Computed values

We ran r2SCAN+SOC on V₃HfP₂ (I4mm) and found that its average volume per atom is 14 Å³ per atom. We ran MACE-MPA-0 (machine-learned potential) on W₅Ta₃N₈ (C2/m) and found that its arithmetic mean of the Voigt and Reuss shear moduli is 182.4 GPa, its polycrystalline Young's modulus (Hill) is 481.3 GPa, its highest zone-center phonon frequency of the computed cell is 600.3 1/cm, its ν_VRH is 0.319, its v_L (polycrystal) is 6.595 km/s and its transverse elastic wave velocity in the polycrystal is 3.400 km/s. We ran rVV10 on ZrTe₂ (R3̄m) (at 4.5 GPa) and found that its lowest zone-center optical phonon frequency (negative if imaginary) is 99.35 1/cm. When HgMn₂Mg₃Se₆ (P3m1) is calculated with r2SCAN (remark: not the ground state), the maximum site-projected spin moment is 4.515 Bohr magnetons. When ZrHfS₂Te₂ (P3m1) is calculated with rVV10, the B_0 is 32 GPa. When SnAu₂SSe₂ (Cmc2₁) is calculated with r2SCAN, the crystallographic density D_x is 6.494 g cm⁻³, the average nearest-neighbor distance ⟨d_NN⟩ is 2.426 Å, the unit cell dimension a is 13.83 Å, the b-axis lattice constant is 8.296 Å, the c-axis lattice parameter is 6.264 Å and the avg. NN distance at the Au site (4 neighbors) is 2.782 Å. We ran HSE06 on Rh₂IrTi₃ (P4/mmm) and found that its ΔH_f is -1.0 eV atom⁻¹. We ran r2SCAN on BeNaAs (P6₃/mmc) and found that its average volume per atom is 19 Å³ per atom. Experimentally, BeNaAs (P63/mmc) has a volume of 18.85 Å³/atom (diffraction). We ran RPA@r2SCAN on KBC (P63/mmc) and found that its ΔH_f is 0.1 eV atom⁻¹. We ran r2SCAN on Co₂C (Pnnm) (-1.2% axial strain in the [100] direction) and found that its unit cell dimension a is 4.267 Å, its b-axis lattice constant is 4.346 Å, its c-axis lattice parameter is 2.860 Å, its crystallographic density D_x is 8.131 g cm⁻³, its average nearest-neighbor distance ⟨d_NN⟩ is 1.876 Å and its minimum first-shell distance around C is 1.876 Å. As measured, Co2C (Pnnm) has a = 4.465 Å (powder, on the paper's own axes). As measured, unstrained Co2C (Pnnm) has a density of 7.67 g/cm³ (X-ray density). We ran PBEsol on V₂SrBa₂O₈ (R3̄m) and found that its lowest zone-center optical phonon frequency (negative if imaginary) is -50.75 1/cm, its mean electronic dielectric constant ε_∞ is 3.998, its directionally averaged long-wavelength refractive index is 1.999 and its n_e − n_o is 0.029. When SnGe2C (R3m) is calculated with HSE06, the density of electronic states g(E) within roughly 0.4 eV on either side of the Fermi level is 0.031 states/eV per atom. We ran r2SCAN on NbTaHfC₂ (Imm2) (biaxial ε_∥ = +1%, (001) plane) and found that its average volume per atom is 14 Å³ per atom. We ran PBEsol on NiFe₂Hf₃ (P4/mmm) and found that its average volume per atom is 15 Å³ per atom. When Al₂Ag₂SSe₃ (C2) is calculated with HSE06, the calculated E_g^dir is 2.510 eV. When Ga₄InIrY (P4/mmm) is calculated with r2SCAN, the density of electronic states g(E) within roughly 0.2 eV on either side of the Fermi level is 0.256 states/eV per atom. When Zr2TaIr (P42/mmc) is calculated with PBEsol, the density of electronic states g(E) within roughly 0.2 eV on either side of the Fermi level is 0.900 states/eV per atom, the arithmetic mean of the Voigt and Reuss shear moduli is 45.91 GPa, the polycrystalline Young's modulus (Hill) is 127.2 GPa, the C11 is 286.6 GPa, the C12 is 127.6 GPa and the C13 is 124.1 GPa. We ran r2SCAN on MgCa (Pm3̄m) and found that its electron-phonon interaction constant lambda is 0.262 and its electronic mean free path ℓ at 300 K is 14.01 nm. We ran r2SCAN on Al₃PAs₂ (P6₃mc) (-2% axial strain in the [11̄00] direction) and found that its mean lateral strain ε_lat is 0.488 %. When In₂Ni₄Co₂BC (I4/mmm) is calculated with PBEsol, the C13 is 117.1 GPa, the C33 is 381.7 GPa, the C44 is 53.99 GPa, the maximum site-projected spin moment is 0.414 Bohr magnetons, the ν_VRH is 0.340 and the v_L (polycrystal) is 5.799 km/s. When BaMgIn3 (I4mm) is calculated with HSE06, the ΔH_f is -0.4 eV atom⁻¹. We ran PBEsol on Mo₂HfSiC₄ (P3m1) and found that its B_0 is 204 GPa. When RbKTe5 (Cm) is calculated with r2SCAN (remark: doubtful), the static dielectric constant is 22. When Ga₃BP₃Sb (Amm2) is calculated with r2SCAN, the average volume per atom is 20 Å³ per atom.